According to PBEsol, intermetallic VAuNi₄ (F4̄3m) (remark: doubtful: the average over energy may be far from the value at the Fermi level itself, and can even change the other way) has a density of states within about 0.4 eV of the Fermi energy of 1.165 states/eV per atom.

According to HSE06, a neutral Sn monovacancy (V_Sn) in wurtz-kesterite SnCoLi₂S₄ (32-atom host supercell) has a calculated max. energy gap near EF of 1.223 eV, a calculated gap between the highest occupied and lowest unoccupied levels of 1.223 eV, a total magnetization of the cell of 16 μB and a maximum local spin moment of 2.701 μB. In the lab, undoped SnCoLi2S4 (monoclinic, Pc) shows a band gap of 2.42 eV.

According to PET-OMat-S (machine-learned potential), a Sb atom occupying a S lattice site (Sb_S) (site 2 of 3) in Pb₄Mg₂S₃Se₃ (P1) (site fraction 1/6) has a substitutional energy of 2.1 eV.

According to HSE06, Ta3W4Mo2 (P-3m1) has a calculated band gap Eg of 0.0 eV.

According to Hartree-Fock, AlSiS₃ (P3̄1m) has a shear modulus (VRH average) of 52.81 GPa, a Young's modulus E in the Hill approximation of 130.6 GPa, an elastic constant C11 of 191.2 GPa, an elastic constant C12 of 55.50 GPa, an elastic constant C13 of 36.73 GPa and an elastic constant C33 of 124.8 GPa.

According to HSEsol, a (101) film of Pd4Si (about 9 Å thick, with Au for the outermost Pd) has a density of states within about 0.2 eV of the Fermi energy of 0.276 states/eV per atom.

According to r²SCAN+SOC, Ti substituting for Sc in ScNi2Ag (P4/mmm) (1 in 8) has a density of states within about 0.4 eV of the Fermi energy of 0.579 states/eV per atom.

At the PBEsol level, a Ge atom occupying a Si lattice site (Ge_Si) in Cu₅Si (copper silicide) (Cm) (site fraction 1/6) shows a substitutional energy of 0.4 eV.

At the SOGGA level, a Ru atom occupying a Cu lattice site (Ru_Cu) in intermetallic Nb₃Mo₃CoCu (R3) (site fraction 1/4) shows a density of states within about 0.4 eV of the Fermi energy of 1.092 states/eV per atom, a near-EF spin polarization of 1.70 %, a total magnetization of the cell of 4.513 μB and a maximum local spin moment of 0.828 μB.

At the PBEsol level, an As atom occupying a P lattice site (As_P) in alpha-HfBaP₂O₈ (site fraction 1/6) shows a substitutional energy of 4.0 eV.

According to HSE06, a (010)-oriented surface of intermetallic Au₂ZnAl₂ (Pmmn) (d_slab = 10.8 Å) (remark: doubtful: it includes the strain energy of another functional's geometry) has a γ_surf of 1.0 J m⁻².

At the r²SCAN+rVV10 level, a neutral Ti-on-Cu antisite defect (Ti_Cu) in Al₂CuNiIr₂Ti₂ (P4̄m2) (32-atom host supercell) shows a density of states within about 0.4 eV of the Fermi energy of 0.644 states/eV per atom, a near-EF spin polarization of -5.56 %, a total magnetization of the cell of 3.345 μB and a maximum local spin moment of 1.107 μB.

At the LDA level, a (100)-oriented surface of CaY₂O₂ (calcium yttrium oxide) (I4/mmm) (d_slab = 3.9 Å) (remark: doubtful) shows a density of states within about 0.2 eV of the Fermi energy of 0.907 states/eV per atom.

According to DD-PBE0, a Br atom occupying a N lattice site (Br_N) in cubic GaN (site fraction 1/16) (remark: doubtful: the moment doesn't fit the electron count, so bands are partly filled on this k-mesh) has a calculated max. energy gap near EF of 1.101 eV, a calculated gap between the highest occupied and lowest unoccupied levels of 0.000 eV, a total magnetization of the cell of 1.5 μB and a maximum local spin moment of 0.044 μB. Experimentally, undoped GaN (zincblende, F-43m) has a band gap of 3.3 eV (0 K).

At the HSE06 level, MgZnSiGeO6 (Cm) shows an average nearest-neighbor distance around Mg (CN = 8) of 2.221 Å and an average nearest-neighbor distance around Zn (CN = 8) of 2.245 Å.

At the HSE06 level, a S atom occupying a Br lattice site (S_Br) (next to 2 Th) in a sheet of SrThBr₆ (strontium thorium bromide) (site fraction 1/24) shows an electron affinity of 5.7 eV.

According to r²SCAN, Mo₃FeS₄ (molybdenum iron sulfide) (P1̄) has a lattice parameter along the a axis of 6.480 Å, a cell parameter along the b axis of 6.523 Å, a c lattice constant of 6.531 Å, a mass per unit volume of 5.767 g/cm^3, a nearest-neighbor distance averaged over all atoms of 2.408 Å and an average nearest-neighbor distance around Mo (CN = 9) of 2.567 Å. In experiments on it, a = 6.502, b = 6.466, c = 6.481 Å (diffraction structure determination, on the paper's own axes).

According to DD-PBE0, a Hg atom occupying an Ag lattice site (Hg_Ag) in AgH₃NBr (P2₁/m) (site fraction 1/8) has a calculated gap between the highest occupied and lowest unoccupied levels of 1.886 eV, a total magnetization of the cell of 1 μB and a maximum local spin moment of 0.252 μB.

At the PET-MAD-S 1.6 (machine-learned potential) level, Rb₃LuF₆ (rubidium lutetium fluoride) (C2/m) shows a wavenumber of the lowest-lying optical phonon at the Brillouin zone centre (negative if imaginary) of 31.25 cm-1.

At the r²SCAN level, a (001)-oriented surface of intermetallic Rh₄Co (C2/m) (d_slab = 11.2 Å) shows a density of states within about 0.2 eV of the Fermi energy of 1.407 states/eV per atom, a near-EF spin polarization of -1.32 % and a maximum local spin moment of 2.197 μB.

At the r²SCAN level, a neutral Gd monovacancy (V_Gd) in CsGdZnTe₃ (cesium gadolinium zinc telluride) (Cmcm) (36-atom host supercell) shows a calculated max. energy gap near EF of 1.407 eV and a calculated gap between the highest occupied and lowest unoccupied levels of 0.000 eV. Experiment gives undoped CsGdZnTe3 (Cmcm) a band gap of 2.13 eV (single crystal, single-crystal optical absorption).

According to LDA, a Br atom occupying a C lattice site (Br_C) in AgNCO (P2₁/m) (site fraction 1/8) has a calculated max. energy gap near EF of 1.833 eV and a calculated gap between the highest occupied and lowest unoccupied levels of 0.178 eV.

According to PBEsol, Pt substituting for Pd (4-fold site) in Y2Pd3AgAl4 (C222) (1 in 9) has a density of states within about 0.4 eV of the Fermi energy of 0.605 states/eV per atom.

At the MACE-MPA-0 (machine-learned potential) level, intermetallic Hf₃ZrTi₄Al₆ (Imm2) shows a transverse wave speed cT in a polycrystalline solid of 2.834 km/s and a Debye characteristic temperature from elastic data of 359.9 K.